- yttrium monosilicide (YSi) in Cmcm: r2SCAN+rVV10 enthalpy of formation -0.88 eV atom⁻¹
- rock-salt strontium telluride in Fm-3m: r2SCAN+rVV10 enthalpy of formation -2.04 eV atom⁻¹
- MoO7Zr2 in P2_1/c: r²SCAN enthalpy of formation -3.01 eV atom⁻¹
- Ag3GeO4 in P-43n: r²SCAN enthalpy of formation -0.76 eV atom⁻¹
- Al17C18ReTaZr35 in P3m1: r²SCAN enthalpy of formation -0.71 eV atom⁻¹
- B8Hf5In2 in P-3m1: r²SCAN enthalpy of formation -0.87 eV atom⁻¹
- Mg35Mn4GeO40 in C2/m: r2SCAN+U enthalpy of formation -2.86 eV atom⁻¹
- ordered Ba0.75Sr0.25O in Pm-3m: HSE06 enthalpy of formation -2.57 eV atom⁻¹
- lead uranate (PbUO4) in Cmmm: r²SCAN enthalpy of formation -2.59 eV atom⁻¹
- Co5FeTi2 in P4/mmm: r²SCAN enthalpy of formation -0.19 eV atom⁻¹
- HfZrI8 in C2: r²SCAN enthalpy of formation -1.07 eV atom⁻¹
- InNa2ScSe4 in P2/m: r²SCAN enthalpy of formation -1.41 eV atom⁻¹
- Ni2MnAl in Fm-3m: r²SCAN enthalpy of formation -0.50 eV atom⁻¹; vs measured: Ni2MnAl (alloy, Pm-3m): formation enthalpy = -128 kJ/mol, or -0.3317 eV/atom (high-temperature direct reaction calorimetry)
- Al4Cu3Ni in R-3m: r²SCAN enthalpy of formation -0.33 eV atom⁻¹
- mercury titanate (HgTiO3) in C2/m: r²SCAN enthalpy of formation -2.14 eV atom⁻¹
- CuMn2AlO6 in Ibca: r2SCAN+U enthalpy of formation -2.03 eV atom⁻¹
- strontium orthostannate (Sr2SnO4) in P4_2/ncm: HSE06 enthalpy of formation -2.44 eV atom⁻¹
- TiO2 in C2/m: r2SCANh enthalpy of formation -3.33 eV atom⁻¹; vs measured: TiO2 (rutile, P42/mnm): formation enthalpy = -944.6 kJ/mol (298.15 K)
- MgHfO3 in R-3: HSE06 enthalpy of formation -3.25 eV atom⁻¹
- O4Pb2Th in R-3m: r2SCAN+U enthalpy of formation -2.52 eV atom⁻¹
- Hf2N2Se in P-3m1: HSE06 enthalpy of formation -1.77 eV atom⁻¹
- MnInO3 in P63cm: r²SCAN enthalpy of formation -1.97 eV atom⁻¹
- FLiO9W3 in Cc: r²SCAN enthalpy of formation -2.41 eV atom⁻¹
- BiHf4Mg32N3 in P-3m1: r²SCAN enthalpy of formation -0.28 eV atom⁻¹
- Bi3O2S3 in I4/mmm: r2SCAN+D4 enthalpy of formation -0.83 eV atom⁻¹
- MgWO4 in Pbcn: r²SCAN enthalpy of formation -2.61 eV atom⁻¹; vs measured: MgWO4 (P2/c): formation enthalpy = -345.2 kcal/mol (298 K)
- STaTi in P4/nmm: r²SCAN enthalpy of formation -1.03 eV atom⁻¹
- AuErO2 in R-3m: r²SCAN enthalpy of formation -2.50 eV atom⁻¹
- CsS3Se3 in P-1: r2SCAN+rVV10 enthalpy of formation -0.36 eV atom⁻¹
- ordered K0.5Na0.5H2N3O9 in P1: r2SCAN+rVV10 enthalpy of formation -0.68 eV atom⁻¹
- RhSn4 in I4_1/acd: r²SCAN enthalpy of formation -0.20 eV atom⁻¹
- LaY2Ag3F12 in P-6: r²SCAN enthalpy of formation -3.38 eV atom⁻¹